First-principles data

Compound & Symmetry & Case & Method & Remark & Result \\
\hline
delafossite AgO$_{2}$Rh (01-12) & R-3m & - & DFT (r2SCAN) & on (01−12), next to O and Rh & energy barrier for H$_{2}$ dissociation from the molecularly adsorbed state (r²SCAN) 0.52 eV; H$_{2}$ dissociation TS energy (r2SCAN) -0.13 eV; energy of dissociatively adsorbed H$_{2}$ with adjacent fragments, using the r²SCAN functional -1.15 eV \\
Ni$_{9}$Pt$_{4}$SiTe$_{25}$ & P3 & - & DFT (r2SCAN) & - & net magnetic moment μ 0.00 μ_B/atom \\
InLa$_{47}$NNi$_{15}$ & Cm & - & DFT (r2SCAN) & - & E$_{form}$ -0.20 eV atom⁻¹ \\
Hf$_{9}$N$_{16}$Si$_{8}$ & C2/m & - & DFT-PBEsol & - & calculated band gap E$_{g}$ 0.00 eV \\
lithium borocarbide (LiBC) & Cmce & - & TASK & - & calculated smallest vertical gap minus fundamental gap at the TASK level 0.67 eV \\
Hf$_{31}$O$_{64}$Ru & P1 & - & hybrid DFT (HSE06) & - & calculated band gap E$_{g}$ 2.42 eV \\
Al$_{2}$LiMg$_{15}$Te$_{18}$ & P-1 & - & DFT (r2SCAN) & - & E$_{form}$ -0.97 eV atom⁻¹ \\
KNb$_{3}$Pb$_{3}$Sn$_{2}$Ti$_{6}$ & C2/m & - & r2SCAN+rVV10 & - & net magnetic moment μ 0.00 μ_B/atom \\
KZnF3 & P63/mmc & - & DFT-PBEsol & - & E$_{form}$ -2.54 eV atom⁻¹ \\
NaPSn & P6$_{3}$mc & - & DFT (r2SCAN) & - & incompressibility 34 GPa \\
As$_{3}$S$_{4}$SbW$_{2}$ & Pc & - & HSE06+D3 & - & V/N 19.6 Å³ per atom \\
HfRu$_{2}$Si & Fm-3m & elements: metals & r2SCAN+rVV10 & - & lowest formation energy of an A$_{B}$ + B$_{A}$ antisite defect pair 1.21 eV \\
La$_{2}$NS & P6$_{3}$/mmc & - & DFT (r2SCAN) & - & volumetric mass density 6.10 g/cm^3; E$_{hull}$ (compound itself excluded from the hull) 51 meV per atom; E$_{coh}$ 5.85 eV atom⁻¹; total DOS at the Fermi energy 0.47 per eV per atom \\
Ga$_{5}$N$_{7}$ZnZr & P2$_{1}$ & - & DFT (r2SCAN) & - & E$_{form}$ -0.74 eV atom⁻¹ \\
Al$_{2}$Si$_{2}$Te$_{7}$ & C2 & - & DFT (r2SCAN) & - & V/N 33.7 Å³ per atom \\
Al$_{2}$NbTi & Amm2 & - & DFT (r2SCAN) & - & E$_{form}$ -0.36 eV atom⁻¹ \\
AsCaCr$_{4}$LiMg$_{4}$O$_{24}$Si$_{5}$ & C2 & - & r2SCAN+U & - & V/N 10.1 Å³ per atom \\
AgAl$_{13}$Na$_{2}$Te$_{20}$ & P1 & - & DFT (r2SCAN) & - & incompressibility 20 GPa \\
Ga$_{2}$MgN$_{4}$Sn & Pmn2$_{1}$ & - & DFT (r2SCAN) & - & volumetric mass density 5.58 g/cm^3; E$_{coh}$ 4.26 eV atom⁻¹ \\
B$_{4}$Hf$_{2}$N$_{4}$Zr$_{5}$ (0001) & R-3m & - & DFT-PBEsol & - & vacuum work function 4.66 eV \\
LaCuMgS3 & Cmcm & - & a hybrid's calculation of manganese's light (HSE06 ΔSCF on r2SCAN+U's structure, scaled to measurement) & - & Mn²⁺ photoluminescence (PL) energy 1.91 eV \\
CoSiY & P4/nmm & - & DFT (r2SCAN) & - & V/N 17.3 Å³ per atom \\
Co$_{2}$YZr & Amm2 & - & DFT-PBEsol & - & net magnetic moment μ 0.00 μ_B/atom \\
La2RhTaO7 & Imma & - & DFT (r2SCAN) & - & shear modulus G 89 GPa; Young's modulus 230 GPa \\
CeLaO$_{2}$ & P-6m2 & - & DFT (r2SCAN) & - & volumetric mass density 6.54 g/cm^3; E$_{hull}$ (compound itself excluded from the hull) 105 meV per atom; E$_{coh}$ 6.37 eV atom⁻¹; total DOS at the Fermi energy 0.50 per eV per atom \\
Cs$_{4}$Se$_{3}$Zn (0 0 1) & P-1 & - & r2SCAN+rVV10 & - & ionization potential 2.83 eV \\
GdO$_{16}$RbSn$_{12}$Sr$_{2}$ & P3 & - & hybrid DFT (HSE06) & - & calculated direct band gap 2.42 eV \\
BInPd$_{8}$ (01-12) & R-3 & - & DFT (r2SCAN) & - & vacuum work function 4.48 eV \\
CaLiMg$_{3}$N$_{4}$Y & Pc & - & HISS & - & band gap calculated with HISS 3.96 eV; calculated excess of the smallest direct bandgap over the fundamental bandgap at the HISS level 0.00 eV \\
Nb2Co3Ge & P63/mmc & (11-20) surface & DFT (r2SCAN) & - & surface energy σ 2.38 J m⁻² \\
MgZnO2 & I41/amd & Cu on Mg's site & the study of a defect in DD-RSH-CAM (with r2SCAN's lattice and size correction) & - & donor level below the CBM (DD-RSH-CAM) 4.29 eV; defect acceptor level above the VBM (DD-RSH-CAM) 4.76 eV; deepest defect level from the nearest band edge (DD-RSH-CAM) 1.07 eV \\
LaN$_{4}$Y$_{3}$ & P4/nmm & - & DFT-PBEsol & - & shear modulus G 88 GPa; Young's modulus 215 GPa \\